First-principles data

beta-tin selenide in Cmcm, +1.5% biaxial strain in (010), no Poisson relaxation
functional: rev-vdW-DF2
electron band mass: 0.09 m0

Zr$_{2}$SiAs in Pmn2$_{1}$
functional: PBE+rVV10L
V/N: 18.4 Å3/atom

Cd2Zn4S3Te3 in Cm, +2% biaxial strain in the (001) plane
functional: PBE
remark: doubtful
hole effective mass m$_{h}$* harmonically averaged over directions: 0.203 m0

TiSi$_{2}$O$_{6}$ in C222, in the SnSi$_{2}$O$_{6}$ lattice
functional: PBE
calculated band-gap energy: 3.84 eV

ScNbGa2Sb2 in Amm2, +0.8% biaxial strain in the (001) plane
functional: PBEsol
calculated band-gap energy: 0.00 eV

MnBiO$_{4}$ in Cmcm
functional: LDA
density: 8.115 g cm⁻³
nearest-neighbor distance averaged over all atoms: 1.888 Å
unit-cell parameter a: 3.672 Å
cell length b: 13.74 Å
unit cell dimension c: 5.319 Å
mean distance d$_{avg}$ of the 6 nearest atoms from the Mn site: 1.815 Å

TiHfCN in R$\bar{3}$m, +2% uniaxial strain parallel to [11$\bar{2}$0]
functional: PET-OMAD-S (machine-learned potential)
strain energy: 4.983 meV atom⁻¹
σ$_{uniaxial}$ (tensile > 0): 7.449 GPa

MgSiO$_{3}$ (magnesium metasilicate) in C2/m, +0.75% uniaxial strain parallel to [010]
functional: PBE
V/N: 10.4 Å3/atom
observed: unstrained MgSiO3 (Pbca): volume 10.43 Å³/atom (diffraction)

monoclinic NaOH in P21/m, -2% biaxial strain in the (001) plane
functional: PBE
electron band mass: 0.49 m0

beta-Si3N4 in P63/m, +1% uniaxial strain along [0001]
functional: PBEsol
static relative permittivity: 8.2
observed: unstrained Si3N4 (β, P63/m): static permittivity 7.9 (ceramic, 298 K)

BaSrF4 in P4/mmm, +1% biaxial strain in the (100) plane
functional: mBJ
calculated band-gap energy: 9.46 eV

MgZn$_{5}$S$_{6}$ in Cm, +1% uniaxial strain parallel to [001]
functional: HSE06@PBE
calculated band-gap energy: 3.29 eV

SiWO$_{5}$ in Pm, biaxially strained by +0.5% in the (001) plane
functional: PBEsol
maximum first-shell O–neighbour separation r$_{max}$: 1.884 Å
strain component in the direction normal to (001): -0.179 %

Cs$_{2}$SnBr$_{6}$ (cesium hexabromostannate) in Fm$\bar{3}$m, in the Cs$_{2}$SnCl$_{6}$ lattice
functional: HSEsol
calculated minimum direct band gap: 2.091 eV

W$_{2}$Mo$_{2}$GeSi$_{7}$ in P4mm
functional: PET-OMat-S (machine-learned potential)
remark: without LO-TO splitting
highest-frequency Γ mode without LO–TO splitting: 428 1/cm

TaNb$_{2}$PO$_{10}$ in Pm
functional: PBEsol
V/N: 13.0 Å3/atom